Computed values

HfTiVN$_3$ (P3m1) (under an applied pressure of 16 GPa) was studied in r²SCAN, where its unit-cell parameter a equals 3.013 angstrom, its c equals 7.225 angstrom, its volumetric mass density equals 9.336 g cm⁻³, its avg. NN distance r$_{NN}$ equals 2.098 angstrom, its min. Hf–1NN distance equals 2.157 angstrom and its longest center-to-vertex distance in the Hf coordination polyhedron equals 2.180 angstrom.
Within PBEsol, B31 NiSi (under biaxial strain of -1% in the (010) plane) is found to have a unit-cell parameter a of 5.031 angstrom, a b-axis length of 3.416 angstrom, a c of 5.451 angstrom, a volumetric mass density of 6.154 g cm⁻³, an avg. NN distance r$_{NN}$ of 2.260 angstrom and a min. Ni–1NN distance of 2.260 angstrom. Measurements on NiSi (Pnma) find a = 5.182, b = 3.334, c = 5.619 Å (powder X-ray diffraction, on the paper's own axes). Measurements on unstrained NiSi (orthorhombic, Pnma) find a density of 5.97 g/cm³ (calculated from X-ray lattice constants).
EuMn$_6$Sn$_6$ (P6/mmm) was studied in PBE+U, where its unit-cell parameter a equals 5.503 angstrom and its c equals 9.049 angstrom.
Within PBE, YCuCoP$_2$ (I-4m2) (-3% [001] uniaxial strain) is found to have a unit-cell parameter a of 3.901 angstrom, a c of 9.379 angstrom, a volumetric mass density of 6.362 g cm⁻³, an avg. NN distance r$_{NN}$ of 2.427 angstrom, a min. Y–1NN distance of 2.988 angstrom and a longest center-to-vertex distance in the Y coordination polyhedron of 3.050 angstrom.
ScMnB$_2$ (P6$_3$/mmc) was studied in PBE, where its unit-cell parameter a equals 3.274 angstrom and its c equals 9.714 angstrom.
CuAl$_2$ (Amm2) (under an applied pressure of 1.5 GPa) was studied in PBEsol, where its unit-cell parameter a equals 3.985 angstrom, its b-axis length equals 2.641 angstrom, its c equals 18.20 angstrom, its volumetric mass density equals 4.076 g cm⁻³, its avg. NN distance r$_{NN}$ equals 2.528 angstrom and its average Al-site bond length (first coordination sphere) equals 2.741 angstrom. When CuAl2 (θ, I4/mcm) at ambient pressure is measured, the density is 4.27 g/cm³.
Within PBEsol, SrZrSi$_2$ (Amm2) (under biaxial strain of +0.5% in the (001) plane) is found to have a unit-cell parameter a of 3.789 angstrom, a b-axis length of 4.066 angstrom, a c of 11.40 angstrom, a volumetric mass density of 4.446 g cm⁻³, an avg. NN distance r$_{NN}$ of 2.668 angstrom and a min. Zr–1NN distance of 2.812 angstrom.